DFT results

1. BaGa4O7 (P63/m): GGA-PBEsol elastic stiffness c33 259.8 GPa, elastic stiffness c44 60.12 GPa, Poisson's ratio (Hill) 0.300, speed of sound (longitudinal, polycrystalline) 6.330 km/s, aggregate shear-wave velocity V_S 3.386 km/s, Debye temperature Θ_D from the average sound velocity 482.1 K
2. Pt5Cu3 (R-3m): HSE elastic stiffness c33 347.8 GPa, elastic stiffness c44 59.01 GPa, Poisson's ratio (Hill) 0.332
3. Zr6Ga2Al (P-62m): GGA-PBEsol elastic stiffness c33 136.6 GPa, elastic stiffness c44 39.50 GPa, Poisson's ratio (Hill) 0.346, speed of sound (longitudinal, polycrystalline) 4.975 km/s, aggregate shear-wave velocity V_S 2.413 km/s, Debye temperature Θ_D from the average sound velocity 296.2 K
4. YPd2Sn (P63/mmc): GGA-PBEsol elastic stiffness c33 170.2 GPa, elastic stiffness c44 39.10 GPa, Poisson's ratio (Hill) 0.327, speed of sound (longitudinal, polycrystalline) 4.534 km/s, aggregate shear-wave velocity V_S 2.298 km/s, Debye temperature Θ_D from the average sound velocity 284.3 K [expt.: YPd2Sn (cubic L21 Heusler, Fm-3m): Debye temperature 210 K (ceramic, calorimetric, relaxation calorimetry)]